* Mn2Mo3O8 (space group P63mc): PBE+D3 (remark: D3 may have made this false) cell volume per atom 11.3 Å³ per atom [measured: volume = 11.50 Å³/atom (diffraction)]